Calculated properties

According to DFT (PBEsol), a (110)-oriented surface of CoGaGe [#216] (5.9 Å film) has a work function of 4.76 eV.
According to r2SCAN meta-GGA, the (001) surface of Hf2Ni3Cu4 [C2/m] (12.0 Å film) has a work function of 4.78 eV.
At the DFT (PBEsol) level, a (001)-oriented surface of NaCl-type NpN (4.8 Å film) shows a work function of 3.04 eV.
According to r2SCAN meta-GGA, a (110)-oriented surface of Zr$_2$FeIn [#123] (8.9 Å film) (remark: doubtful) has a work function of 4.09 eV.
According to r²SCAN+rVV10, a (110)-oriented surface of ScZr$_2$Co [#62] (7.6 Å film) has a work function of 3.88 eV.
According to HISS, the (10-10) surface of Ti10Sn7 [P-31m] (14.1 Å film) has a work function of 4.56 eV.
At the AM05 level, a (100)-oriented surface of MnAg$_3$Se$_4$ [#121] (11.7 Å film) shows a work function of 5.39 eV.
At the HSE12s level, a (11-20)-oriented surface of LaScSe$_2$ [#166] (11.9 Å film) shows a work function of 2.56 eV.
In the lab, C (graphene, P63/mmc) shows a work function of 4.6 eV (monolayer). At the DFT (PBEsol) level, a sheet of C [P6/mmm] (4 layers) (remark: doubtful) shows a work function of 4.32 eV.
According to OFR2, a (110)-oriented surface of V$_2$Ru$_2$Ga [#63] (11.9 Å film) has a work function of 3.75 eV.
According to DFT (PBEsol), a (0001)-oriented surface of CrSi2-type TaGe$_2$ (4.5 Å film) (remark: doubtful) has a work function of 4.37 eV.
According to HSE06 hybrid DFT, a (010) slab of ordered Sr$_{0.5}$Ca$_{0.5}$Ga (about 8 Å thick (on the ordered crystal's own axes), with Cd for the outermost Ca) has a work function of 3.36 eV.
According to DFT-LDA, a (100)-oriented surface of Rh$_3$Al [#139] (5.7 Å film) has a work function of 5.00 eV.
According to DFT-LDA, a (11-20) slab of SrMgZn$_2$Ge$_2$ (about 9 Å thick (on the ordered crystal's own axes)) has a work function of 3.20 eV.
At the r2SCAN meta-GGA level, the (100) surface of Fe2Ni5 [C2/m] (10.0 Å film) shows a work function of 4.65 eV.
At the r2SCAN meta-GGA level, a (110)-oriented surface of Hf$_3$Pd$_5$ [#123] (9.6 Å film) shows a work function of 4.21 eV.
At the r2SCAN meta-GGA level, a (110) slab of Sc$_2$RuIr (about 9 Å thick) shows a work function of 4.16 eV.
According to r2SCAN meta-GGA, the (110) surface of YScCu2 [P4/mmm] (9.4 Å film) has a work function of 3.33 eV.
According to r²SCAN+SOC, a (100)-oriented surface of CuHfP$_2$ [#129] (10.6 Å film) has a work function of 4.75 eV.
At the r2SCAN meta-GGA level, a (100)-oriented surface of ThOsSi$_3$ [#107] (6.3 Å film) shows a work function of 4.14 eV.
At the vdW-DF level, the (010) surface of Sc2Fe2CSn2 [C2/m] (8.4 Å film) shows a work function of 3.49 eV.
According to r2SCAN meta-GGA, a sheet of HfVS2TeSe has a work function of 5.61 eV.
According to r2SCAN meta-GGA, a (10-10)-oriented surface of Sr$_6$PtBi$_2$ [#189] (7.6 Å film) has a work function of 2.58 eV.
At the r²SCAN-L level, a (001) slab of LaPdGe$_2$ (about 9 Å thick) shows a work function of 3.78 eV.